FePdPt2Ni4 (P-4m2), at 6 GPa / DFT-PBEsol / density of states within about 0.4 eV of the Fermi energy: 1.195 states/eV per atom / spin polarization near the Fermi level: -37.33 % / maximum site-projected spin moment: 2.859 Bohr magnetons
Ni2AgIn2 (P3m1, no. 156) / DFT-HSE06 / density of states within about 0.2 eV of the Fermi energy: 0.417 states/eV per atom / Voigt–Reuss–Hill shear modulus: 33.84 GPa / polycrystalline Young's modulus (Hill): 91.62 GPa / elastic stiffness coefficient c11: 151.3 GPa / elastic stiffness coefficient c12: 92.29 GPa / elastic stiffness coefficient c13: 69.54 GPa
OsHBr2Cl4 (C2/m, no. 12), -3% biaxial strain parallel to (100) / HSE06+D3 / longest Cl bond length in the first coordination shell: 2.270 Å / ε⊥ (normal to the (100) plane): 1.186 %
VPb (P213, no. 198) / DFT-HSE06 / calculated Eg: 0.00 eV
Zr4Ti2MoBi (Amm2, no. 38) / r2SCAN+SOC / formation enthalpy: -0.04 eV/atom
defect chalcopyrite CdAl2Se4 (I-4) / DFT-r2SCAN / calculated Eg^dir: 2.663 eV [measured: band gap 3.08 eV (13 K, optical energy gap)]
LaMn2Si2N (Cmmm) / DFT-PBEsol / mean atomic volume: 13.9 A^3/atom
InGaPSb (P2221, no. 17), +3% biaxial strain parallel to (001) / PET-OMat-S+D3(BJ) (machine-learned potential) / mean atomic volume: 27.8 A^3/atom
CrPt2Al4 (R-3m, no. 166) / DFT-PBEsol / density of states within about 0.4 eV of the Fermi energy: 0.227 states/eV per atom / Voigt–Reuss–Hill shear modulus: 85.07 GPa / polycrystalline Young's modulus (Hill): 216.5 GPa / elastic stiffness coefficient c11: 289.3 GPa / elastic stiffness coefficient c12: 114.0 GPa / elastic stiffness coefficient c13: 82.19 GPa
Zr3VAu2 (Cm, no. 8) / DFT-r2SCAN / mean atomic volume: 19.5 A^3/atom
BaMgZn2 (R3m, no. 160) / DFT-PBEsol / density of states within about 0.2 eV of the Fermi energy: 0.747 states/eV per atom / average electron speed at the Fermi level: 3.893 10⁵ m/s
Sc2HfZr3Zn6 (I4mm, no. 107), +1% biaxial strain parallel to (001) / PET-OMat-S (machine-learned potential) / total energy per atom referenced to zero strain: 0.837 meV per atom / mean in-plane stress σ∥ (positive = tensile): 0.737 GPa
Hf2CuCo3 (P63/mmc) / PET-OMat-S (machine-learned potential) / Voigt–Reuss–Hill shear modulus: 44.79 GPa / polycrystalline Young's modulus (Hill): 122.9 GPa / elastic stiffness coefficient c11: 249.7 GPa / elastic stiffness coefficient c12: 107.6 GPa / elastic stiffness coefficient c13: 123.4 GPa / elastic stiffness coefficient c33: 229.8 GPa
Mo3Te4 (R-3), -1% uniaxial strain along [0001] / DFT-HSE06 / total energy per atom referenced to zero strain: 0.279 meV per atom / longitudinal stress in uniaxial tension (+) or compression (−): -0.329 GPa
Cr4AgZnO8 (F-43m, no. 216) / DFT-PBEsol / calculated Eg: 0.00 eV
Y2Pt (Pnma, no. 62), -1% biaxial strain parallel to (100) / DFT-r2SCAN / unit cell dimension a: 7.231 Å / b lattice parameter: 4.743 Å / c lattice constant: 8.733 Å / ρ: 8.271 g cm⁻³ / mean nearest-neighbour distance: 2.846 Å / shortest bond length from Y to its first coordination sphere: 2.822 Å